When C5H8NO8PSr2 (P-1, #2) is calculated with r2SCAN+rVV10, the mean atomic volume is 10.6 Å^3/atom. As measured, C5H8NO8PSr2 (P-1) has a volume of 10.93 Å³/atom (295 K, diffraction). We ran DFT-r2SCAN on pyrochlore Lu2Ru2O7 and found that its mean atomic volume is 11.5 Å^3/atom. When Sr2Cu6P5 (I4/mmm, #139) is calculated with DFT-r2SCAN, the mean atomic volume is 15.8 Å^3/atom. When it is measured, the volume is 16.06 Å³/atom (293 K, diffraction). When HgSn3SbP (P2_1/m, #11) is calculated with r2SCAN+rVV10, the mean atomic volume is 27.0 Å^3/atom. When ScSbSe3 (P21/m) is calculated with r2SCAN+rVV10, the mean atomic volume is 26.3 Å^3/atom. When PtV2S6 (C2/m) is calculated with r2SCAN+rVV10, the mean atomic volume is 18.0 Å^3/atom. When a substitutionally disordered alloy of HgTeS (11.4% S) (F-43m, #216) is calculated with r2SCAN+rVV10, the mean atomic volume is 33.5 Å^3/atom. When BaRh (P6_3/mmc, #194) is calculated with r2SCAN+rVV10, the mean atomic volume is 35.2 Å^3/atom.